Computed values

We ran GGA-PBEsol on Fe6CoPt (P4/mmm) (-0.8% (100) biaxial strain) and found that its atomic volume is 11.7 Å^3/atom.
Experiment gives unstrained V5B2Si (I4/mcm) a volume of 11.38 Å³/atom (diffraction). When V5B2Si T2 phase (+2% (001) biaxial strain) is calculated with GGA-PBEsol, the atomic volume is 11.3 Å^3/atom.
When YPdCd (F-43m) is calculated with DFT-LDA, the atomic volume is 22.6 Å^3/atom.
In experiments on AlN (P63mc), the volume is 10.43 Å³/atom (diffraction). We ran DFT-LDA on AlN (P-6m2) and found that its atomic volume is 11.1 Å^3/atom.
When unstrained BaTiO3 (P4mm) is measured, the volume is 12.85 Å³/atom (diffraction). We ran rigid-ion Morse (force field) on tetragonal BTO (uniaxially strained by -0.8% along [001]) (remark: doubtful) and found that its atomic volume is 12.8 Å^3/atom.
We ran PET-OMat-S (machine-learned potential) on TiIn (Pm-3m) and found that its atomic volume is 19.3 Å^3/atom.
When Mg6InSn (P4/mmm) is calculated with SevenNet-0 (machine-learned potential), the atomic volume is 22.8 Å^3/atom.
In the lab, BaMn2P2 (I4/mmm) shows a volume of 21.29 Å³/atom (diffraction). When BaMn2P2 (I4/mmm) is calculated with MACE-MPA-0 (machine-learned potential) (remark: not the ground state), the atomic volume is 18.6 Å^3/atom.
We ran PBE+D3 on In3PAsSb (P3m1) and found that its atomic volume is 30.0 Å^3/atom.
We ran PET-OMat-S (machine-learned potential) on TiNbSi4 (F222) and found that its atomic volume is 14.5 Å^3/atom.
We ran optB88-vdW on Ca2H2ClBr (P4mm) (-3% biaxial strain in the (001) plane) and found that its atomic volume is 17.8 Å^3/atom.
We ran vdW-DF-C09 on SrFeCO2 (P4/mmm) and found that its atomic volume is 11.5 Å^3/atom.
When KMnH3 (Pm-3m) (↑↓↑↓ spin stacking of (110) planes) is calculated with GGA-PBEsol, the atomic volume is 11.7 Å^3/atom.
We ran r²SCAN on Zr3Si3N8 (R3) (+1.2% (0001) biaxial strain) and found that its atomic volume is 12.0 Å^3/atom.
When SrCaRu2O6 (I-42m) (-2.4% (001) biaxial strain) is calculated with r²SCAN, the atomic volume is 11.5 Å^3/atom.
When cobalt(II) telluride (P6_3/mmc) (-0.75% (0001) biaxial strain) is calculated with MACE-MPA-0 (machine-learned potential), the atomic volume is 17.5 Å^3/atom.
When unstrained NaGa4 (I4/mmm) is measured, the volume is 20.17 Å³/atom (diffraction). We ran AM05 on NaGa4 (I4/mmm) (+1% uniaxial strain along [001]) and found that its atomic volume is 19.9 Å^3/atom.
We ran GGA-PBEsol on MgZnSn2O6 (R3) (at 6 GPa) and found that its atomic volume is 11.0 Å^3/atom.
We ran GGA-PBEsol on AuCuIn2O4 (C2/m) (uniaxially strained by -2.4% along [100]) and found that its atomic volume is 14.1 Å^3/atom.
Experiment gives unstrained FePt3 (Pm-3m) a volume of 14.42 Å³/atom (diffraction). We ran GGA-PBEsol on FePt3 (P4/mmm) (uniaxially strained by -1.6% along [001]) and found that its atomic volume is 14.2 Å^3/atom.
When WSeO6 (P4mm) is calculated with PET-OMAD-S (machine-learned potential), the atomic volume is 13.0 Å^3/atom.
We ran PBE+D3(BJ) on WSSe (P-6m2) (+1.5% biaxial strain in the (0001) plane) and found that its atomic volume is 19.0 Å^3/atom.
We ran PET-OMat-S (machine-learned potential) on NiSnSb2 (R3m) and found that its atomic volume is 28.8 Å^3/atom.
Measurements on ZnSb (Pbca) at ambient pressure find a volume of 24.41 Å³/atom (diffraction). We ran GGA-PBEsol on orthorhombic zinc monoantimonide (Pbca) (external pressure of 4 GPa) and found that its atomic volume is 22.4 Å^3/atom.
We ran MACE-MPA-0 (machine-learned potential) on HgCd3S2Se2 (P3m1) and found that its atomic volume is 28.4 Å^3/atom.
We ran GGA-PBE on Sn2GeAs4 (P2_1/m) and found that its atomic volume is 31.6 Å^3/atom.
When Y2CdS4 thiospinel (+1.5% (001) biaxial strain) is calculated with r²SCAN, the atomic volume is 25.7 Å^3/atom.
We ran GGA-PBE on GeGa2Te4 (I-4m2) and found that its atomic volume is 28.0 Å^3/atom.
When B2NP (P3m1) (at 6 GPa) is calculated with PBE+D3(BJ), the atomic volume is 9.0 Å^3/atom.
When YCrO3 (Pnma) (+2% biaxial strain in the (100) plane) is calculated with r²SCAN (remark: not the ground state), the atomic volume is 11.2 Å^3/atom.
When Ce3TiO8 (C2/m) is calculated with GGA-PBEsol, the atomic volume is 12.1 Å^3/atom.
When AuAg (P-6m2) is calculated with EAM (force field), the atomic volume is 16.8 Å^3/atom.